Q: What does PET-OMAD-S (machine-learned potential) give for trigonal ordered Sc0.5In0.5N [P3m1, #156]?
A: The atomic volume is 14.8 Å³ per atom.

Q: What does DFT-PBE give for orthorhombic ZnPdO2 [Pmna, #53] (+1% biaxial strain in the (010) plane)?
A: The atomic volume is 12.6 Å³ per atom.

Task: estimate the DFT-PBE result for cubic KTiHf2O6 [Fm-3m, #225].
Answer: atomic volume 13.9 Å³ per atom

Task: estimate the rSCAN result for Au (gold).
Answer: atomic volume 17.5 Å³ per atom
In the lab, it shows a volume of 16.96 Å³/atom (diffraction).

Task: estimate the PBEsol+SOC result for cubic GeTe [Fm-3m].
Answer: atomic volume 25.9 Å³ per atom
Experiment gives GeTe (Fm-3m) a volume of 27.27 Å³/atom (diffraction).

Q: What does AM05 give for potarite (PdHg) (+3% biaxial strain in the (001) plane)?
A: The atomic volume is 17.2 Å³ per atom.
Experiment gives unstrained PdHg (P4/mmm) a volume of 16.95 Å³/atom (diffraction).

Task: estimate the DFT (LDA) result for cubic Ca2FeI6 [Fm-3m, #225].
Answer: atomic volume 30.6 Å³ per atom

Task: estimate the DFT-r2SCAN result for orthorhombic ordered Ga0.25Al0.75Sb [Amm2, #38].
Answer: atomic volume 29.4 Å³ per atom

Task: estimate the DFT-PBE result for hexagonal ScIn2GaO6 [P-6m2, #187] (at 6 GPa).
Answer: atomic volume 12.2 Å³ per atom

Task: estimate the DFT-PBE result for trigonal PbCd2ZnSe4 [P3m1, #156] (at 6 GPa).
Answer: atomic volume 27.0 Å³ per atom

Q: What does DFT-PBEsol give for monoclinic SiC (silicon carbide) [C2/m, #12]?
A: The atomic volume is 10.7 Å³ per atom.
Experiment gives SiC (R3m) a volume of 10.34 Å³/atom (diffraction).

Task: estimate the DFT-PBE result for rhombohedral Li2GeTeO6 [R3, #146] (+2% biaxial strain in the (0001) plane).
Answer: atomic volume 10.1 Å³ per atom

Task: estimate the DFT-r2SCAN result for cubic AuAl [Pm-3m, #221].
Answer: atomic volume 16.1 Å³ per atom

Q: What does PET-OMat-S (machine-learned potential) give for tetragonal SrPbSn2Se6 [P4/mmm, #123]?
A: The atomic volume is 30.0 Å³ per atom.

Q: What does DFT-r2SCAN give for Li2VNbO6 [R-3]?
A: The atomic volume is 9.8 Å³ per atom.

Q: What does SevenNet-l3i5 (machine-learned potential) give for orthorhombic BiAlPAs [Pmm2, #25]?
A: The atomic volume is 28.2 Å³ per atom.